Computed values

| crystal | symmetry | system | method | calculated energy gap [eV] | experiment |
|---|---|---|---|---|---|
| triclinic C$_2$H$_7$N$_3$Se$_2$ | P$\bar{1}$ | - | rVV10 | 0.92 | - |
| cubic InTi$_3$N | Pm$\bar{3}$m | biaxially strained by +1.2% in the (111) plane | LDA | 0.00 | - |
| MoWIr4In2 | P4/mmm | - | r2SCAN | 0.00 | - |
| chalcopyrite MgSiAs2 | I-42d | -3% biaxial strain in the (100) plane | HSE06 | 1.63 | unstrained MgSiAs2 (I-42d): optical gap 1.83 eV (at an unstated temperature) |
| HfSnTe4 | P-3m1 | at 2 GPa | HSE06+D3(BJ) | 0.00 | - |
| TaAs2 | C2/m | +3% uniaxial strain along [010] | HSE06 | 0.00 | - |
| rhombohedral Al$_5$N$_3$PAs | R3m | - | LAK | 0.00 | - |
| trigonal Ti$_3$Se$_2$Te$_4$ | P$\bar{3}$m1 | using the Zr$_3$Se$_2$Te$_4$ cell parameters | HSEsol+SOC | 0.00 | - |
| CuO2F | C2221 | - | SCAN+rVV10 | 0.00 | - |
| β-uranium disilicide | P6/mmm | ε$_{biax}$ = +3% in the (10$\bar{1}$0) plane, all other strains zero | MS-B86bl | 0.00 | - |
| tetragonal mercury(II) molybdate | I4$_1$/a | - | HSE06 | 2.90 | - |
| trigonal Sn$_6$CuAu$_3$Ni$_2$ | P$\bar{3}$1m | - | r2SCAN | 0.00 | - |
| hexagonal Na$_2$SeS | P6$_3$mc | biaxially strained by -1.6% in the (10$\bar{1}$0) plane | GLLB-SC | 2.12 | - |
| rhombohedral Sc$_2$Mg$_3$O$_6$ | R3m | - | evGW@r2SCAN | 6.16 | - |
| trigonal In$_5$Au$_3$Cu$_3$Pd | P3m1 | - | LDA | 0.00 | - |
| trigonal Zn$_2$PbSeTe$_2$ | P3m1 | under an applied pressure of 2 GPa | HSE06 | 0.50 | - |
| monoclinic Cu$_3$CdTi$_8$ | C2/m | uniaxial strain ∥ [001]: +2.4% | PBEsol | 0.00 | - |
| tetragonal UNa$_4$O$_5$ | I4/m | uniaxial strain ∥ [001]: +0.75% | r2SCAN0 | 5.06 | - |
| Cr4SbP7 | P1 | at 5 GPa | mTASK | 0.00 | - |
| monoclinic Bi$_2$Te$_3$O$_{10}$ | C2/c | - | HSE06 | 4.00 | - |
| tetragonal Pb$_2$BiNaO$_6$ | P4mm | - | PBE0 | 2.15 | - |
| trigonal GaIn$_2$Se$_2$S | P3m1 | under an applied pressure of 1.5 GPa | r2SCAN50 | 3.52 | - |
| AuCuO | P21/m | - | HSEsol | 1.44 | - |
| tetragonal In$_2$Sc$_2$Al$_3$N$_7$ | I4/mmm | biaxially strained by -1.5% in the (001) plane | HSE06 | 1.57 | - |
| cubic zinc peroxide | Pa$\bar{3}$ | uniaxial strain ∥ [110]: +3% | DD-PBE0 | 4.88 | ZnO2 (Pa-3): band gap 4.6 eV (nanostructure, optical absorption) |
| orthorhombic Ag$_3$TeSe$_4$ | Imma | - | r2SCAN | 0.00 | - |
| orthorhombic Al$_2$Sc$_2$B$_3$N$_7$ | Imm2 | using the Ga$_2$Al$_2$B$_3$N$_7$ cell parameters | TASK | 2.11 | - |
| rhombohedral Al$_2$Ga$_5$P$_4$Sb$_3$ | R3m | biaxially strained by +2.4% in the (10$\bar{1}$0) plane | AM05 | 0.00 | - |
| YPt2B2C | I4/mmm | -2% uniaxial strain along [001] | HSE06 | 0.00 | unstrained YPt2B2C (LuNi2B2C type, I4/mmm): band gap 0 eV (a metal, no gap) |
| tetragonal AlAuSe$_2$ | I$\bar{4}$2d | - | HSE06 | 1.17 | - |
| monoclinic ZnHgCd$_2$S$_4$ | Cm | - | HSE06 | 1.72 | - |
| rhombohedral Pb$_3$Mg$_4$S$_6$Se | R3m | - | vdW-DF3-opt1 | 0.84 | - |